Within DFT (PBEsol), BaMnAs2O8(100) (C2/m) (t_film = 4.0 Å) (remark: not the ground state) is found to have a largest local magnetic moment (spin contribution) of 0.951 Bohr magnetons.
Hf2Fe3Sn(10-10) (P63/mmc) (t_film = 13.1 Å) was studied in DFT (PBEsol), where its largest local magnetic moment (spin contribution) equals 2.310 Bohr magnetons.
BaCuCoF6 (C2) was studied in WC, where its largest local magnetic moment (spin contribution) equals 2.724 Bohr magnetons.
Cs2RbFeF6 (Fm-3m) was studied in DFT (r2SCAN), where its largest local magnetic moment (spin contribution) equals 4.174 Bohr magnetons.
Within mBJ, Cu2MgZnP4O14 (C2) is found to have a largest local magnetic moment (spin contribution) of 0.855 Bohr magnetons.
Within DFT (PBEsol), Mo replacing Cu in 3R-YCuO2 (1 of 13 replaced) (remark: doubtful: two programs disagree under PBEsol) is found to have a largest local magnetic moment (spin contribution) of 2.287 Bohr magnetons.
Within PBEsol+SOC, Ba2UCu2Se5 (C2/m) (remark: doubtful: the moment doesn't fit the electron count, so bands are partly filled on this k-mesh) is found to have a largest local magnetic moment (spin contribution) of 1.678 Bohr magnetons and a maximum absolute site-resolved orbital moment m_orb of 2.339 Bohr magnetons.
Within hybrid DFT (HSE06), TiCr3Te8 (R-3m) is found to have a largest local magnetic moment (spin contribution) of 3.232 Bohr magnetons.
Within DFT (PBEsol), Fe2MnSnN (P4/mmm) (remark: doubtful: a reported test of magnetic order or of stability may not show what is said of it) is found to have a largest local magnetic moment (spin contribution) of 1.598 Bohr magnetons.
Within hybrid DFT (HSE06), Na2US3(010) (C2/m) (t_film = 5.9 Å) is found to have a largest local magnetic moment (spin contribution) of 1.842 Bohr magnetons.
Within hybrid DFT (HSE06), AgCo4MnTe2Se6 (R3m) is found to have a largest local magnetic moment (spin contribution) of 4.310 Bohr magnetons.
Within vdW-DF-cx, potassium chromite (P63/mmc) (remark: not the ground state) is found to have a largest local magnetic moment (spin contribution) of 2.784 Bohr magnetons.
Within DFT (PBEsol), Ca2MnO4 (Cmce) (remark: not the ground state) is found to have a largest local magnetic moment (spin contribution) of 2.615 Bohr magnetons. In experiments on Ca2MnO4 (K2NiF4 type), the ordered moment is 2 μB (for Mn, neutron diffraction).
Fr2MoOCl5 (I4mm) was studied in r2SCAN+rVV10, where its largest local magnetic moment (spin contribution) equals 0.479 Bohr magnetons.
A two-dimensional crystal of cobalt(II) bromide (P-3m1) (4 ML) was studied in DFT (LDA), where its largest local magnetic moment (spin contribution) equals 2.354 Bohr magnetons.
Within MVS, Bi2FeAlO6 (R-3) (remark: not the ground state) is found to have a largest local magnetic moment (spin contribution) of 4.131 Bohr magnetons.
A neutral H interstitial defect in aluminum niobate (C2/c) (cell size N_atoms = 24) was studied in r2SCAN+D3(BJ) (remark: doubtful: the result may have an error that comes from the set-up or the analysis), where its largest local magnetic moment (spin contribution) equals 0.496 Bohr magnetons.
Within DFT (PBEsol), Cd replacing Ga in UGa3 (Pm-3m) (1 of 24 replaced) (remark: doubtful: the result may have an error that comes from the set-up or the analysis) is found to have a largest local magnetic moment (spin contribution) of 1.926 Bohr magnetons.
Within DFT (r2SCAN), SrCoGe2O6(001) (C2/c) (t_film = 5.3 Å) (remark: doubtful: the result may have an error that comes from the set-up or the analysis) is found to have a largest local magnetic moment (spin contribution) of 2.575 Bohr magnetons.
Within hybrid DFT (HSE06), scheelite-type uranium(IV) silicate is found to have a largest local magnetic moment (spin contribution) of 1.704 Bohr magnetons.
Within DFT (r2SCAN), Ru replacing Ge in alpha-PbO2-type germanium dioxide (1 of 8 replaced) (remark: doubtful) is found to have a largest local magnetic moment (spin contribution) of 1.239 Bohr magnetons.
Within DFT (PBEsol), RbMoPO5Cl (P4/nmm) is found to have a largest local magnetic moment (spin contribution) of 0.378 Bohr magnetons. When it is measured, the ordered moment is 0.53 μB (for Mo, at 1.5 K, by neutron diffraction, on a powder).
Within HISS, Br replacing Se (8-fold site) in CmSe2 (P4/nmm) (1 of 16 replaced) is found to have a largest local magnetic moment (spin contribution) of 6.856 Bohr magnetons.
VSiSb(100) (P4/nmm) (t_film = 3.5 Å) was studied in r2SCAN+SOC, where its largest local magnetic moment (spin contribution) equals 1.974 Bohr magnetons and its maximum absolute site-resolved orbital moment m_orb equals 0.017 Bohr magnetons.
Within hybrid DFT (HSE06), CrNiN2 (I-42d) (remark: doubtful) is found to have a largest local magnetic moment (spin contribution) of 1.999 Bohr magnetons.
Cu4CrFeSn2S8 (I-4m2) was studied in DFT (r2SCAN) (remark: doubtful), where its largest local magnetic moment (spin contribution) equals 3.692 Bohr magnetons.
Within DFT (PBEsol), the (001) surface of GdRuO4 (P21/c) (3.6 Å film) (remark: not the ground state) is found to have a largest local magnetic moment (spin contribution) of 6.796 Bohr magnetons.
V5Mn6Ge (Cmmm) was studied in BEEF-vdW (remark: doubtful: the result may owe much to the strain of another method's geometry), where its largest local magnetic moment (spin contribution) equals 1.224 Bohr magnetons.
PdFeTe2 (P-3m1) was studied in HSE03, where its largest local magnetic moment (spin contribution) equals 3.256 Bohr magnetons.
A neutral vacant At site in GeBrAt (P3m1) (cell size N_atoms = 27) was studied in N12-SX, where its largest local magnetic moment (spin contribution) equals 0.101 Bohr magnetons.
A two-dimensional crystal of NiS6F2 (C2/m) (number of layers: 1) was studied in r2SCAN+rVV10 (remark: not the ground state), where its largest local magnetic moment (spin contribution) equals 1.632 Bohr magnetons.
The (001) surface of MgFeF4 (C2/c) (3.6 Å film) was studied in DFT (r2SCAN), where its largest local magnetic moment (spin contribution) equals 3.523 Bohr magnetons.